Calculated properties

r2SCAN meta-GGA gives InMg5 (Amm2) a heat of formation of 0.0 eV per atom. GGA-PBEsol gives C4NbSiTa2 (P3m1) (remark: without LO-TO splitting) a top zone-centre optical mode of 730 1/cm. rev-vdW-DF2 gives BiSiTe3 (P2_1/m) an average volume per atom of 31 Å³/atom. PET-OMat-S (machine-learned potential) gives Ga2AlN3 (C222) an average volume per atom of 11 Å³/atom. r2SCAN meta-GGA predicts that bismuth oxysulphide (Pnnm) has an average volume per atom of 18 Å³/atom. TASK gives Br6CoPt (C2/m) (spins alternating (001) planes) a maximum local spin moment of 2.643 μ_B. r2SCAN meta-GGA predicts that Cs2NiRhS4 (P2/c) (-3% uniaxial strain along [010], other dimensions held) has a net magnetic moment μ of 0.1 Bohr magnetons per atom. PET-OMat-S (machine-learned potential) gives Mg2N4SiSn (I-4) an average volume per atom of 13 Å³/atom. r2SCAN+rVV10 predicts that Se3TeW2 (P-6m2) has a density ρ of 9.238 g/cm3, an average nearest-neighbor distance of 2.584 Å, a cell parameter a of 3.361 Å, a lattice constant c of 26.91 Å and an average W-site bond length (6 nearest neighbors) of 2.584 Å. HSE06 hybrid DFT predicts that C6Ge3NbTa2 (P3m1) has a heat of formation of 0.3 eV per atom. HSE06 hybrid DFT gives H5K2Sc (P4/mmm) a bulk modulus B0 of 15 GPa. r2SCAN meta-GGA predicts that Cu4LuO8Y (I-4) has a cell parameter a of 5.607 Å, a lattice constant c of 9.540 Å, a density ρ of 7.153 g/cm3 and an average nearest-neighbor distance of 1.944 Å. vdW-DF-cx gives CsK2O2Rh (I4/mmm) a net magnetic moment μ of 0.3 Bohr magnetons per atom. HSE06 hybrid DFT predicts that Zr3Sn (P63/mmc) has an average volume per atom of 22 Å³/atom. In the lab, Zr3Sn (Pm-3n) shows a volume of 22.31 Å³/atom (diffraction). G0W0+BSE gives tetragonal BiOBr (P4/nmm) (-3% biaxial strain in the (001) plane) a median optical transition energy E_med of 5.802 eV. HSE06 hybrid DFT gives gallium mononitride (P4_2/mnm) a calculated minimum direct band gap of 3.232 eV and a mh* (harmonic average over directions) of 0.871 mₑ. In experiments on GaN (P63mc), the hole mass is 0.6 m_e (300 K). In experiments on GaN (wurtzite, P63mc), the band gap is 3.4 eV (at Γ). HSE06 hybrid DFT gives Na2PtS2 (Immm) (+1.6% uniaxial strain along [010]) a longest Pt bond length in the first coordination shell of 2.349 Å and a strain averaged over the two transverse directions of -0.239 %. HSE06 hybrid DFT predicts that chalcopyrite silver gallium disulfide (I-42d) (remark: doubtful: two programs disagree under PBEsol) has a lattice constant c of 10.45 Å. Measurements on AgGaS2 (I-42d) find a = 5.755, c = 10.28 Å (chalcopyrite, 298 K). r2SCAN meta-GGA gives CdCs2HSb (P2_1/m) a density ρ of 4.269 g/cm3, an average nearest-neighbor distance of 2.636 Å, a cell parameter a of 7.969 Å, a cell length b of 4.806 Å, a lattice constant c of 10.77 Å and a β (conventional cell) of 109.1 °. MACE-MPA-0 (machine-learned potential) predicts that hafnium diantimonide (Pnma) has a heat of formation of -0.4 eV per atom. r2SCAN meta-GGA gives Zr6CuSn (Pm-3) (+1% uniaxial strain along [111]) a DOS near EF (about ±0.2 eV) of 0.688 states/eV per atom, a ΔE vs. the undeformed cell of 0.774 meV per atom and an axial stress under uniaxial loading (tensile positive) of 1.204 GPa. GGA-PBEsol gives Ag2Li7 (P-31m) a heat of formation of -0.1 eV per atom. HSE06 hybrid DFT gives Al5N2As3 (R3m) a calculated band gap Eg of 0.0 eV. HSEsol+SOC gives Ag6CaSb2 (P4/mmm) a DOS near EF (about ±0.2 eV) of 0.287 states/eV per atom.